First-principles data

BaRu₂Sb₂ (barium ruthenium antimonide) in Fmmm
functional: r2SCAN
V/N: 24.6 Å^3/atom

MgTe (magnesium telluride) in R-3m
functional: rVV10
V/N: 33.4 Å^3/atom
observed: MgTe (P63mc): volume = 33.00 Å³/atom (diffraction)

BaAs₂P in C2/m
functional: PET-OMat-S (machine-learned potential)
V/N: 27.7 Å^3/atom

Bi₂Te₂S in C2/m
functional: r2SCAN+D3(BJ)
V/N: 31.8 Å^3/atom
observed: Bi2Te2S (R-3m): volume = 32.29 Å³/atom (diffraction)

KAlTi₂O₆ (potassium aluminum titanium oxide) in C2/c
functional: r2SCAN
V/N: 14.8 Å^3/atom

Nb₂Ni₂GeSi in Pmc2₁
functional: PET-OMat-S (machine-learned potential)
V/N: 14.0 Å^3/atom

Ti₆In₆P₂N in C2/m
functional: PET-OMAD-S (machine-learned potential)
V/N: 18.4 Å^3/atom

Y₆NiSi₂ (yttrium nickel silicide) in P-62m
functional: MACE-MPA-0 (machine-learned potential)
V/N: 24.5 Å^3/atom

intermetallic NbNi in P4/mmm
functional: PBEsol
V/N: 13.8 Å^3/atom

VCrGe₂O₈ in Imm2
functional: HSE06
V/N: 9.5 Å^3/atom

SrCaSeS3 in Aem2
functional: SevenNet-l3i5 (machine-learned potential)
V/N: 23.5 Å^3/atom

intermetallic NiAu₄Ag in P4/mmm
functional: EAM (force field)
V/N: 16.0 Å^3/atom

CoCu in Pmma
functional: PET-OMat-S (machine-learned potential)
V/N: 11.4 Å^3/atom

TiSn₄Se₁₀ (titanium tin selenide) in C2/m
functional: rVV10
V/N: 26.2 Å^3/atom

ordered In₀.₅Ga₀.₅S in P6₃mc
functional: r2SCAN+D4
V/N: 24.0 Å^3/atom

HfNbPt14 in Cmmm
functional: PET-MAD-S 1.6 (machine-learned potential)
V/N: 15.6 Å^3/atom